DFT results

ζ-Fe2N-type W2C by PET-OMAD-S (machine-learned potential) => formation energy -0.07 eV atom⁻¹ [experimental value: W2C (P-3m1): formation enthalpy = -26.4 kJ/mol (298 K)]
WCrO6 in Pmma by DFT-PBEsol => formation energy -1.78 eV atom⁻¹
ordered In0.75Al0.25N in Pmmm by DFT-PBEsol => formation energy -0.29 eV atom⁻¹
Cs2AgInBr2Cl4 in I4/mmm by RPBE => formation energy -1.55 eV atom⁻¹
ordered AuBr0.5Cl0.5 in I-4m2 by r2SCAN+D3(BJ) (remark: doubtful: it includes the strain energy of another functional's geometry) => formation energy -0.26 eV atom⁻¹
SiGe2N4 in P21/m by PBE+D3 (remark: doubtful: it includes the strain energy of another functional's geometry) => formation energy -0.43 eV atom⁻¹
SiAs2O7 in P63/m by SCAN (remark: doubtful: it includes the strain energy of another functional's geometry) => formation energy -1.75 eV atom⁻¹
Ru3Rh in Imm2 by PET-OMat-S (machine-learned potential) => formation energy 0.01 eV atom⁻¹
GaNbS2Se2 in Pm, 2D sheet, 1 layer thick by DFT (LDA) (remark: doubtful: it includes the strain energy of another functional's geometry) => formation energy -0.61 eV atom⁻¹
TaMo2N3 in R32 by RPBE => formation energy -0.44 eV atom⁻¹
ZrTi2TaVN5 in Imm2 by SCAN (remark: doubtful: it includes the strain energy of another functional's geometry) => formation energy -1.62 eV atom⁻¹
L10 FePt by WC (remark: doubtful: it includes the strain energy of another functional's geometry) => formation energy -0.23 eV atom⁻¹ [experimental value: formation enthalpy = -45.9 kJ/mol, or -0.238 eV per atom (give or take 0.02)]
LaY5Nb2O14 in C2/m by MACE-MPA-0 (machine-learned potential) => formation energy -3.45 eV atom⁻¹
Mg5ZnCdSe7 in Imm2 by MS2 (remark: doubtful: it includes the strain energy of another functional's geometry) => formation energy -1.07 eV atom⁻¹
GaBP2 in Pmc21 by DFT-r2SCAN => formation energy -0.32 eV atom⁻¹
PbGeCTe in P3m1, 2D sheet, 1 layer thick by rev-vdW-DF2 => formation energy 0.42 eV atom⁻¹
ordered Hf0.5Ti0.5NCl in P21/m by DFT (LDA) (remark: doubtful: it includes the strain energy of another functional's geometry) => formation energy -1.98 eV atom⁻¹
Mg4AsBr3Cl2 in P-62m by PET-OMAD-S+D3(BJ) (machine-learned potential) => formation energy -1.40 eV atom⁻¹
CdSnS2 in P4/mmm by PBE+D3(BJ) => formation energy -0.60 eV atom⁻¹
InGa2Al2AsP4 in Cm by MACE-MPA-0 (machine-learned potential) => formation energy -0.44 eV atom⁻¹
ordered MoS1.5Se0.5 in Pm, 2D sheet, 1 layer thick by rVV10 => formation energy -0.79 eV atom⁻¹
ordered In0.25Ga0.25Al0.5P in Pm by DFT-PBEsol (remark: doubtful: it includes the strain energy of another functional's geometry) => formation energy -0.42 eV atom⁻¹
ordered YAlGe0.5Si0.5 in C2/m by PET-OMAD-S (machine-learned potential) => formation energy -0.70 eV atom⁻¹
wurtzite GaP in P63mc by DFT-PBE => formation energy -0.41 eV atom⁻¹ [experimental value: GaP (cubic, F-43m): formation enthalpy = -102 kJ/mol]
ordered Ba0.5Sr1.5ScNbO6 in P4mm by MACE-MPA-0 (machine-learned potential) => formation energy -3.18 eV atom⁻¹
YInGa4Al2N8 in Cm by DFT-PBEsol => formation energy -0.82 eV atom⁻¹
Si2CO6 in C2 by DFT-PBEsol => formation energy -2.21 eV atom⁻¹
ZnGeHfSnO6 in R3 by DFT-PBE (remark: doubtful: it includes the strain energy of another functional's geometry) => formation energy -1.87 eV atom⁻¹
CdHfCl6 in R3 by DFT (LDA) (remark: doubtful: it includes the strain energy of another functional's geometry) => formation energy -1.74 eV atom⁻¹
Al12Sb3PAs8 in Cm by DFT-PBE => formation energy -0.40 eV atom⁻¹
ordered In0.25Al0.75N in P3m1 by DFT-PBE (remark: doubtful: it includes the strain energy of another functional's geometry) => formation energy -0.89 eV atom⁻¹
rock-salt ZrC in Fm-3m by DFT-PBE => formation energy -0.95 eV atom⁻¹ [experimental value: formation enthalpy = -45 kcal/mol, or -0.976 eV/atom (298 K)]